Within r2SCAN, Pb2GeSe4 (P21/m) (on the lattice of Ba2GeSe4) (remark: doubtful) is found to have a harmonic mean of the directional hole effective masses of 0.556 m0. orthorhombic Fe<sub>5</sub>RuPd<sub>4</sub> (#65) (-3% (100) biaxial strain) was studied in r2SCAN, where its density of states within about 0.2 eV of the Fermi energy equals 0.793 states/eV per atom, its spin polarization near the Fermi level equals -23.65 % and its highest spin moment of any atom equals 3.148 μ_B. cubic krypton (#229) was studied in vdW-DF3-opt1, where its energy relative to the face-centred cubic (fcc) structure equals 6.98 meV/atom. Within r2SCAN+SOC, Zr3Sn3Ta2N2 (Fmmm) is found to have a computed band-gap energy of 0.00 eV. In4Ga2AlAs7 (C2) was studied in HSE06, where its minimum first-shell distance around In equals 2.627 Å and its longest In–X distance (X = first-shell neighbor) equals 2.636 Å. Within evGW0@PBEsol, hexagonal WO3 (P6/mmm) (+3.38% shear strain between [1-100] and [0001]) is found to have a computed band-gap energy of 1.52 eV. Measurements on WO3 (P6/mmm) find a band gap of 2.81 eV (nanostructure, UV-vis diffuse reflectance). Within PBEsol, orthorhombic TaCo<sub>2</sub>B<sub>4</sub> (#71) (remark: without LO-TO splitting) is found to have a highest Γ-point phonon frequency of 823 cm⁻¹. TiPt3Cu2 (Cmmm) was studied in PBEsol, where its atomic volume equals 13.7 Å³ per atom. Within r2SCAN, orthorhombic Rh<sub>4</sub>CuAl<sub>3</sub> (#47) (under 1.5 GPa pressure) is found to have an atomic volume of 13.0 Å³ per atom. monoclinic Ta<sub>2</sub>Nb<sub>9</sub> (#12) was studied in r2SCAN, where its density of states within about 0.4 eV of the Fermi energy equals 1.366 states/eV per atom. Ga2Al2NP3 (P3m1) was studied in r2SCAN, where its CBM effective mass equals 0.19 m0. triclinic C<sub>16</sub>Co<sub>2</sub>F<sub>24</sub>S<sub>8</sub> (#2) was studied in r2SCAN, where its computed band-gap energy equals 0.77 eV. Within B3LYP, orthorhombic ordered Cd<sub>0.2</sub>Hg<sub>0.6</sub>Mg<sub>0.2</sub>Se (#44) (under 3 GPa pressure) is found to have a R(589 nm) of 24.35 %, a refractive index at a wavelength of 589 nm of 2.853, a refractive index at a wavelength of 193 nm of 2.429 and an Im(ñ) at 193 nm of 1.479. Ca3Ag2Al (P4/mmm) was studied in r2SCAN, where its bulk modulus B equals 40 GPa. Within HSE06, trigonal Pb<sub>3</sub>Mg<sub>3</sub>SSe<sub>5</sub> (#156) (+1.5% shear deformation between [0001] and [1-100]) is found to have a mean nearest-neighbor separation of 2.819 Å, a minimum first-shell distance around Pb of 2.965 Å and a longest Pb–X distance (X = first-shell neighbor) of 3.075 Å. trigonal NbW<sub>3</sub>Se<sub>7</sub>Te (#156) (+3% uniaxial strain parallel to [1-100]) was studied in r2SCAN+D3(BJ), where its atomic volume equals 21.8 Å³ per atom. trigonal lanthanum lutetium oxide (#156) (+0.8% (11-20) biaxial strain) was studied in HSE06@PBE, where its computed E<sub>g</sub>^dir equals 6.022 eV. Measurements on LaLuO3 (Pnma) find an optical gap of 5.6 eV (at an unstated temperature, on a single crystal). Within SCAN, monoclinic Mg<sub>2</sub>Pb<sub>5</sub>S<sub>5</sub>Se<sub>2</sub> (#8) (remark: doubtful: it includes the strain energy of another functional's geometry) is found to have a ΔH<sub>f</sub> of -0.86 eV atom⁻¹. Within rMS-RPBEl, monoclinic Na<sub>5</sub>HF<sub>4</sub> (#12) ((010) in-plane biaxial strain of +1%, no out-of-plane cell relaxation) is found to have a computed E<sub>g</sub>^dir of 6.016 eV. Within LDA, monoclinic C<sub>14</sub>H<sub>24</sub>Ge<sub>2</sub> (#12) (remark: doubtful) is found to have a CBM effective mass of 2.52 m0. trigonal ordered Mg<sub>0.25</sub>Cd<sub>0.5</sub>Hg<sub>0.25</sub>Te (#156) (P3m1 ordered phase, 20% dissimilar pairs) was studied in DSH, where its computed band-gap energy equals 1.24 eV. Within r2SCAN+rVV10, trigonal ordered CdSe<sub>0.5</sub>Te<sub>0.5</sub> (#156) is found to have a ΔH<sub>f</sub> of -0.60 eV atom⁻¹. monoclinic InBiSi<sub>2</sub>O<sub>7</sub> (#5) was studied in PBEsol, where its ΔH<sub>f</sub> equals -2.19 eV atom⁻¹. Within PET-OMat-S (machine-learned potential), rhombohedral Cd<sub>5</sub>Hg<sub>2</sub>S<sub>7</sub> (#160) is found to have a C44 of 15.28 GPa, a Poisson's ratio ν<sub>H</sub> in the Hill approximation of 0.348, a longitudinal wave velocity of the polycrystalline aggregate of 3.764 km/s, a speed of sound (shear waves, polycrystal) of 1.817 km/s and a θ<sub>D</sub> from elastic constants of 204.3 K. monoclinic KO<sub>3</sub>Br (#11) (using the KO<sub>3</sub>Cl cell parameters) was studied in HSE06, where its computed band-gap energy equals 5.72 eV. CaMgCo4 (F-43m) (-0.75% uniaxial strain along [001]) was studied in N12, where its net spin moment equals 0.84 μB per atom. Within AM05, monoclinic CdScAlS<sub>2</sub>Te<sub>2</sub> (#5) (remark: doubtful: it includes the strain energy of another functional's geometry) is found to have a ΔH<sub>f</sub> of -0.80 eV atom⁻¹. tetragonal MgZn<sub>2</sub>Se<sub>3</sub> (#119) was studied in r2SCAN (remark: doubtful: it includes the strain energy of another functional's geometry), where its ΔH<sub>f</sub> equals -1.04 eV atom⁻¹. Within MACE-MPA-0 (machine-learned potential), trigonal Ta<sub>2</sub>TiSiC<sub>4</sub> (#156) (P3m1 ordered phase, 10% dissimilar pairs) is found to have a relative energy taking the P3m1 atomic ordering with 40% unlike-species pairs as zero of 20.86 meV/atom. trigonal Ru<sub>4</sub>IrCo (#156) (-1.6% uniaxial strain parallel to [11-20]) was studied in BEEF-vdW, where its atomic volume equals 13.5 Å³ per atom. rhombohedral ordered PbS<sub>0.2</sub>Te<sub>0.8</sub> (#166) was studied in PET-OMat-S (machine-learned potential), where its bulk modulus B equals 40 GPa. cubic Y<sub>3</sub>Tl (#221) was studied in PBEsol, where its density of states within about 0.2 eV of the Fermi energy equals 1.419 states/eV per atom and its mean carrier speed at the Fermi energy equals 2.423 10⁵ m/s.